According to rVV10, ZrS3 (P21/m, No. 11) (+3% uniaxial deformation along [010]) (remark: without LO-TO splitting) has a top optical phonon of 500 cm-1. As measured, unstrained ZrS3 (P21/m) has a highest zone-centre phonon of 525 cm⁻¹ (Raman).